Simulation summary

## ErAgP2Se6 (space group P-31c)
r²SCAN+rVV10 results
remark: 4f moments left out
total magnetic moment per atom: 0.00 μB/atom

## Cs$_2$F$_6$InTl (space group C2/m)
r²SCAN results
formation enthalpy: -2.77 eV atom⁻¹

## PaNiIn (space group F-43m)
r²SCAN results
D$_{calc}$: 10.31 g/cm3
formation energy ΔE$_{cp}$ relative to the most competing phases: 49 meV atom⁻¹
atomization energy per atom: 4.79 eV atom⁻¹

## As$_3$Mn$_2$Na$_2$O$_{11}$ (space group P1), element: Na
r²SCAN+U results
energy above hull (E$_{hull}$) of the Na-free host framework: 39 meV atom⁻¹

## MnN$_3$Sr$_3$ (space group P6$_3$/m)
r²SCAN results
largest atomic magnetic moment: 1.17 Bohr magnetons
magnitude of the spin polarisation P at the Fermi energy: 77 %

## SSe$_2$ (space group C2)
diffusion Monte Carlo on cohesion (with LDA's fixed nodes) results
atomisation energy per atom calculated with diffusion QMC: 2.52 eV atom⁻¹

## AlGe$_2$NaO$_6$ (space group R3)
r²SCAN results
D$_{calc}$: 5.08 g/cm3
formation energy ΔE$_{cp}$ relative to the most competing phases: 99 meV atom⁻¹
atomization energy per atom: 5.10 eV atom⁻¹

## LaPt$_4$Si (space group Cmmm)
r²SCAN results
formation enthalpy: -0.98 eV atom⁻¹

## cubic BiLi$_3$
r²SCAN results
volume: 18.8 A^3/atom

## Li9Mn4Ti3O16 (space group P-1)
r²SCAN results
formation enthalpy: -2.51 eV atom⁻¹

## F$_5$Fe$_2$NaO (space group Pmc2$_1$)
r²SCAN+U results
volume: 12.3 A^3/atom

## N$_2$OS$_2$Zr$_3$ (space group R$\bar{3}$m)
r²SCAN+rVV10 results
formation enthalpy: -2.30 eV atom⁻¹

## RbCoO2 (space group I-42d), transition: Néel
r²SCAN+rVV10 fit to orders, Monte Carlo results
Néel temperature from energy mapping: 747 K

## Ca$_3$GeLuSi$_5$ (space group Amm2)
GGA-PBE results
formation enthalpy: -0.48 eV atom⁻¹

## LiO$_3$Sb (space group Pnna)
HSE results
volume: 10.8 A^3/atom
observed: volume = 10.78 Å³/atom (diffraction)

## Na2TiS3 (space group C2/m)
GGA-PBE results
D$_{calc}$: 2.64 g/cm3
atomization energy per atom: 4.06 eV atom⁻¹

## Br$_4$ClCrTl$_3$ (space group C2/c)
r²SCAN+U+rVV10 results
D$_{calc}$: 6.29 g/cm3
formation energy ΔE$_{cp}$ relative to the most competing phases: 39 meV atom⁻¹

## F$_2$I$_2$Sn (space group C2/m)
HSE results
calculated band gap: 1.91 eV

## CsFeSnS4 (space group Cm)
r²SCAN linear response, mean field results
mean-field Néel temperature T_N from linear-response theory: 1043 K

## Br$_4$HgTl$_2$ (space group Pbam)
r²SCAN+rVV10 results
formation enthalpy: -0.77 eV atom⁻¹

## MnRu (space group P6$_3$/mmc)
GGA-PBE results
formation enthalpy: 0.05 eV atom⁻¹

## BeCrO3 (space group Pnma)
r²SCAN+U results
total magnetic moment per atom: 0.40 μB/atom

## Na$_2$O$_3$Ti (100) (space group Cmc2$_1$)
r²SCAN results
E$_{vac}$ − E$_{VBM}$: 5.11 eV

## AcFeO$_3$ (space group Imma)
HSE results
volume: 12.6 A^3/atom